Computed values

r2SCAN-L gives tetragonal CaGa3Al [I4mm, no. 107] (remark: doubtful: it includes the strain energy of another functional's geometry) a formation enthalpy of -0.35 eV/atom.

r²SCAN predicts that cubic ZrAuCu4 [F-43m, no. 216] (+1.6% isotropic strain within the (111) plane) has a lattice parameter a of 6.965 Å, a volumetric mass density of 10.67 g cm⁻³, an average nearest-neighbor distance of 2.571 Å, a smallest first-neighbour distance of copper of 2.433 Å, a maximum distance from Cu to its first-shell neighbors of 2.493 Å and a lattice strain Δd/d_0 of the (111) planes of -1.239 %.

SG4 predicts that tetragonal Ir4RhAl5 [P4/m, no. 83] has an atomic volume of 13.3 Å³/atom.

OFR2 gives monoclinic V3Co2Ir [C2/m, no. 12] a DOS within ~0.2 eV of E_F of 1.114 states/eV per atom.

In experiments on SnO2 (P42/mnm), the volume is 11.91 Å³/atom (diffraction). SOGGA gives rutile SnO2 [P42/mnm] an atomic volume of 12.2 Å³/atom.

PBEsol predicts that rhombohedral AgNaSn2Cl6 [R3, no. 146] (remark: without LO-TO splitting) has a highest-frequency Γ mode without LO–TO splitting of 237 1/cm.

LDA gives Mg4CuGa [I422] (-1.5% biaxial strain in the (100) plane) (remark: doubtful) a total energy per atom referenced to zero strain of 1.903 meV/atom.

optPBE-vdW gives rhombohedral LaAlIn2O6 [R-3, no. 148] (remark: without LO-TO splitting) a highest-frequency Γ mode without LO–TO splitting of 584 1/cm.

PBEsol gives rhombohedral SnGe3 [R3m, no. 160] (+0.5% isotropic strain within the (0001) plane) an atomic volume of 26.0 Å³/atom.

HSE06 gives trigonal Mg3Hg2ZnS6 [P3m1, no. 156] (fixed Cd3Hg2ZnS6 cell) (remark: without LO-TO splitting) a highest-frequency Γ mode without LO–TO splitting of 374 1/cm.

r²SCAN gives ZrFe4Au [F-43m] (-1% biaxial strain in the (001) plane) a magnetization M of 1.53 μB per atom.

PET-OMat-S (machine-learned potential) gives cubic TaNiGa [F-43m, no. 216] (+2% isotropic strain within the (001) plane) a wavenumber of the lowest-lying optical phonon at the Brillouin zone centre (negative if imaginary) of 180.9 1/cm.

When MgSnO3 (phase not stated) is measured, the optical gap is 3.38 eV (film, direct allowed, spray-deposited from 1:1 Mg:Sn solution, annealed at 500 C, Tauc plot). SOGGA11-X gives monoclinic magnesium metastannate [P2_1/m, no. 11] (-1.5% isotropic strain within the (001) plane) a computed VBM–CBM gap of 5.21 eV.

PBEsol predicts that cubic Mg6Bi2N [Fm-3m, no. 225] has a formation enthalpy of -0.35 eV/atom.

HSE06 predicts that AlGa3N3Sb [Cm] has a formation enthalpy of -0.19 eV/atom.

HISS predicts that tetragonal Pt8Ni2ZnHg [I4/mmm, no. 139] has a computed VBM–CBM gap of 0.00 eV.